DFT results

ZrRu2 in Fd-3m was studied in r²SCAN, where its V/N equals 16.4 Å³ per atom. As measured, ZrRu2 (P63/mmc) has a volume of 16.23 Å³/atom (diffraction).
Within r²SCAN+rVV10, Y7IrSe5 in Cmc21 is found to have a V/N of 24.6 Å³ per atom.
AlCrTiO₆ in P4₂nm was studied in r²SCAN+U, where its V/N equals 9.5 Å³ per atom.
LaCrF₇ in P2₁/c was studied in r²SCAN+U, where its V/N equals 15.0 Å³ per atom.
Within r²SCAN, AgOs(PO4)2 in C2/m is found to have a V/N of 13.4 Å³ per atom.
Within r²SCAN, TaNiPd₆ in I4/mmm is found to have a V/N of 14.6 Å³ per atom.
Within r²SCAN, Sc₆RhIn₂ in P6̄2m is found to have a V/N of 22.6 Å³ per atom.
Within r²SCAN, Sr₂Ir₄GeSb₃ in P4̄m2 is found to have a V/N of 21.2 Å³ per atom.